Calculated properties

crystal & symmetry & case & method & result & experiment \\
\hline
tetragonal Al4AsSb3 & P-4m2, no. 115 & - & PET-MAD-S 1.6 (machine-learned potential) & elastic stiffness c44 41.10 GPa; Poisson's ratio (Hill) 0.260; estimated Vickers hardness (empirical correlation) 4.682 GPa; longitudinal sound velocity vl (polycrystalline) 4.835 km s⁻¹; transverse acoustic velocity vT in polycrystalline form 2.753 km s⁻¹; elastic Debye temperature θD 300.7 K & - \\
tetragonal BeZnS2 & P-4m2, no. 115 & - & PET-OMAD-S (machine-learned potential) & elastic stiffness c44 60.14 GPa; Poisson's ratio (Hill) 0.270; longitudinal sound velocity vl (polycrystalline) 6.465 km s⁻¹; transverse acoustic velocity vT in polycrystalline form 3.631 km s⁻¹; elastic Debye temperature θD 471.8 K & - \\
Ga2AlNAs2 & I-4m2 & - & PET-OMAD-S+D3(BJ) (machine-learned potential) & elastic stiffness c44 55.76 GPa; Poisson's ratio (Hill) 0.305; estimated Vickers hardness (empirical correlation) 6.424 GPa; longitudinal sound velocity vl (polycrystalline) 5.447 km s⁻¹; transverse acoustic velocity vT in polycrystalline form 2.886 km s⁻¹; elastic Debye temperature θD 367.2 K & - \\
tetragonal NaAlSi & P4/nmm, no. 129 & - & PET-OMAD-S (machine-learned potential) & elastic stiffness c44 20.11 GPa; Poisson's ratio (Hill) 0.264; longitudinal sound velocity vl (polycrystalline) 5.654 km s⁻¹; transverse acoustic velocity vT in polycrystalline form 3.202 km s⁻¹; elastic Debye temperature θD 387.1 K & Debye temperature = 385 K (tetragonal anti-PbFCl type, calorimetric, low-temperature heat capacity) \\
xenotime YPO4 & I4_1/amd, no. 141 & - & DFT (PBEsol) & elastic stiffness c44 74.14 GPa; Poisson's ratio (Hill) 0.310; longitudinal sound velocity vl (polycrystalline) 7.351 km s⁻¹; transverse acoustic velocity vT in polycrystalline form 3.860 km s⁻¹; elastic Debye temperature θD 563.6 K & - \\
LuAsO4 & I41/amd & - & PET-OMAD-S (machine-learned potential) & elastic stiffness c44 46.04 GPa; Poisson's ratio (Hill) 0.298; longitudinal sound velocity vl (polycrystalline) 5.368 km s⁻¹; transverse acoustic velocity vT in polycrystalline form 2.882 km s⁻¹; elastic Debye temperature θD 406.9 K & - \\
tetragonal HfSiC2 & P-4m2, no. 115 & ε_biax = +2% in the (001) plane & DFT (PBEsol) & elastic stiffness c44 32.90 GPa; strain energy Es 7.733 meV/atom; direction-averaged in-plane stress σip (positive for tension) 4.684 GPa; Poisson's ratio (Hill) 0.370; longitudinal sound velocity vl (polycrystalline) 5.540 km s⁻¹; transverse acoustic velocity vT in polycrystalline form 2.516 km s⁻¹ & - \\
trigonal BAl2PAs2 & P3m1, no. 156 & - & PET-OMat-S (machine-learned potential) & elastic stiffness c44 45.98 GPa; Poisson's ratio (Hill) 0.248; estimated Vickers hardness (empirical correlation) 7.647 GPa; longitudinal sound velocity vl (polycrystalline) 6.588 km s⁻¹; transverse acoustic velocity vT in polycrystalline form 3.811 km s⁻¹; elastic Debye temperature θD 468.0 K & - \\
tetragonal PdZn & P4/mmm, no. 123 & at the lattice parameters of NiZn & PET-OMAD-S (machine-learned potential) & elastic stiffness c44 180.5 GPa; Poisson's ratio (Hill) 0.360; longitudinal sound velocity vl (polycrystalline) 6.623 km s⁻¹; transverse acoustic velocity vT in polycrystalline form 3.099 km s⁻¹; elastic Debye temperature θD 460.4 K & - \\
CuAu-ordered InGaSb2 & - & - & DFT (PBEsol) & elastic stiffness c44 31.50 GPa; Poisson's ratio (Hill) 0.277; estimated Vickers hardness (empirical correlation) 3.689 GPa; longitudinal sound velocity vl (polycrystalline) 3.750 km s⁻¹; transverse acoustic velocity vT in polycrystalline form 2.083 km s⁻¹; elastic Debye temperature θD 218.6 K & - \\
VZr2CN2 & P3m1 & - & PET-OMAD-S (machine-learned potential) & elastic stiffness c44 182.2 GPa; Poisson's ratio (Hill) 0.252; longitudinal sound velocity vl (polycrystalline) 8.006 km s⁻¹; transverse acoustic velocity vT in polycrystalline form 4.608 km s⁻¹; elastic Debye temperature θD 688.0 K & - \\
B2 MgLa & Pm-3m, no. 221 & - & r2SCAN meta-GGA & elastic stiffness c44 37.08 GPa; direction-averaged Drude plasma frequency 3.567 eV; orientation-averaged ρλ product 15.98 10⁻¹⁶ Ω m²; Poisson's ratio (Hill) 0.252 & - \\
cubic RuNiAl2 & Fm-3m, no. 225 & - & DFT (PBEsol) & elastic stiffness c44 123.8 GPa; Poisson's ratio (Hill) 0.296; longitudinal sound velocity vl (polycrystalline) 6.696 km s⁻¹; transverse acoustic velocity vT in polycrystalline form 3.605 km s⁻¹; elastic Debye temperature θD 516.9 K & - \\
tetragonal Ti2VCN2 & I4/mmm, no. 139 & - & PET-OMat-S (machine-learned potential) & elastic stiffness c44 145.9 GPa; Poisson's ratio (Hill) 0.235; longitudinal sound velocity vl (polycrystalline) 9.563 km s⁻¹; transverse acoustic velocity vT in polycrystalline form 5.629 km s⁻¹; elastic Debye temperature θD 877.4 K & - \\
tetragonal KLiS & P4/nmm, no. 129 & - & DFT (PBEsol) & elastic stiffness c44 16.20 GPa; maximum zone-centre vibrational frequency of the computational cell 410.5 1/cm; Poisson's ratio (Hill) 0.241; longitudinal sound velocity vl (polycrystalline) 5.219 km s⁻¹; transverse acoustic velocity vT in polycrystalline form 3.049 km s⁻¹; elastic Debye temperature θD 364.8 K & - \\
ZnAl2Se4 & I-4 & - & PET-OMAD-S (machine-learned potential) & elastic stiffness c44 37.47 GPa; maximum zone-centre vibrational frequency of the computational cell 374.2 1/cm; Poisson's ratio (Hill) 0.233; longitudinal sound velocity vl (polycrystalline) 4.185 km s⁻¹; transverse acoustic velocity vT in polycrystalline form 2.469 km s⁻¹; elastic Debye temperature θD 284.2 K & - \\